Calculated properties

PBEsol+D3(BJ) run on PbCl4 (C2/c), pressure: 4.5 GPa (remark: without LO-TO splitting) finished: top zone-centre optical mode = 339 cm⁻¹
r2SCAN+D3(BJ) run on CuCNO (P63mc) (remark: without LO-TO splitting) finished: top zone-centre optical mode = 2418 cm⁻¹
PET-OMAD-S (machine-learned potential) run on La3Ge (I4/mmm) (remark: without LO-TO splitting) finished: top zone-centre optical mode = 111 cm⁻¹
HSE06 run on TiAu5 (P-62m) (remark: without LO-TO splitting) finished: top zone-centre optical mode = 198 cm⁻¹
PET-OMat-S (machine-learned potential) run on Ta2Pd (I4/mmm) (remark: without LO-TO splitting) finished: top zone-centre optical mode = 161 cm⁻¹
r2SCAN run on WNi4 (I4/m), +2% strain along the [100] axis, no transverse cell relaxation (remark: without LO-TO splitting) finished: top zone-centre optical mode = 260 cm⁻¹
LDA run on MoNiAl2 (Fm-3m), +3% biaxial strain in the (001) plane (remark: without LO-TO splitting) finished: top zone-centre optical mode = 327 cm⁻¹
PBEsol run on rock-salt GaAs (Fm-3m) (remark: without LO-TO splitting) finished: top zone-centre optical mode = 128 cm⁻¹; vs experimental value: GaAs (F-43m): highest zone-centre phonon 269.1 cm⁻¹ (polycrystal, 295 K, micro-Raman)
PBEsol run on AgNb3O8 (C2/c) (remark: without LO-TO splitting) finished: top zone-centre optical mode = 868 cm⁻¹
PBEsol run on K4SeSO6 (P3m1), (0001)-plane biaxial strain: -1% (remark: without LO-TO splitting) finished: top zone-centre optical mode = 944 cm⁻¹
LDA run on ZrTe2 (R-3m), (0001)-plane biaxial strain: -1% (remark: without LO-TO splitting) finished: top zone-centre optical mode = 219 cm⁻¹
PBEsol run on La2TiNbGe2 (P-4m2), +1% biaxial strain in the (001) plane (remark: without LO-TO splitting) finished: top zone-centre optical mode = 253 cm⁻¹
r2SCAN run on AgCd2AlTe4 (I-42m), at 4.5 GPa (remark: without LO-TO splitting) finished: top zone-centre optical mode = 334 cm⁻¹
r2SCAN run on Na2PdH6 (Fm-3m), uniaxial [001] strain of +2% (remark: without LO-TO splitting) finished: top zone-centre optical mode = 2003 cm⁻¹
PBEsol run on VO (R-3m) (remark: without LO-TO splitting) finished: top zone-centre optical mode = 395 cm⁻¹
PBEsol run on Hf2VIrO8 (Cmm2) (remark: without LO-TO splitting) finished: top zone-centre optical mode = 795 cm⁻¹
PBEsol run on LaPtIn3 (I4mm) (remark: without LO-TO splitting) finished: top zone-centre optical mode = 194 cm⁻¹
r2SCAN run on NaS (P-1) (remark: without LO-TO splitting) finished: top zone-centre optical mode = 464 cm⁻¹; vs experimental value: NaS (P63/mmc): highest zone-centre phonon 450 cm⁻¹ (powder, Raman)
HSE06 run on L12 Pt3Al, (110)-plane biaxial strain: +0.8% (remark: without LO-TO splitting) finished: top zone-centre optical mode = 214 cm⁻¹
SevenNet-0 (machine-learned potential) run on YPt6B2 (P6/mmm) (remark: without LO-TO splitting) finished: top zone-centre optical mode = 582 cm⁻¹
r2SCAN+D3(BJ) run on CaAl2S4 (R-3m), +1.5% shear strain between [1-100] and [0001] (remark: without LO-TO splitting) finished: top zone-centre optical mode = 599 cm⁻¹
MACE-MPA-0 (machine-learned potential) run on Ta8Si3C (P422) (remark: without LO-TO splitting) finished: top zone-centre optical mode = 408 cm⁻¹
PBEsol run on LiCu3TiTe4 (P-43m), (111)-plane biaxial strain: +3% (remark: without LO-TO splitting) finished: top zone-centre optical mode = 330 cm⁻¹
PBEsol run on SrRuTeO6 (P312) (remark: without LO-TO splitting) finished: top zone-centre optical mode = 659 cm⁻¹
PET-MAD-S 1.6 (machine-learned potential) run on HgZn5S6 (C222) (remark: without LO-TO splitting) finished: top zone-centre optical mode = 323 cm⁻¹
PBEsol run on PdFe8 (I4/mmm) (remark: without LO-TO splitting) finished: top zone-centre optical mode = 303 cm⁻¹
HSE06 run on Mg2Zn3CdS2Se4 (P1), (100)-plane biaxial strain: -4.5% (remark: without LO-TO splitting) finished: top zone-centre optical mode = 381 cm⁻¹
PBEsol run on HfTiMoAu (P4mm) (remark: without LO-TO splitting) finished: top zone-centre optical mode = 281 cm⁻¹
vdW-DF2 run on Ag2CdSnSTe3 (Cm) (remark: without LO-TO splitting) finished: top zone-centre optical mode = 242 cm⁻¹
PET-OMAD-S+D3(BJ) (machine-learned potential) run on MgBi4O8 (P-1), +2% biaxial strain in the (001) plane (remark: without LO-TO splitting) finished: top zone-centre optical mode = 528 cm⁻¹
PBEsol run on MgLa2Ag (Fm-3m) (remark: without LO-TO splitting) finished: top zone-centre optical mode = 205 cm⁻¹
HSE06 run on Cu3Au-type Pt3In, uniaxial [111] strain of +2.25% (remark: without LO-TO splitting) finished: top zone-centre optical mode = 184 cm⁻¹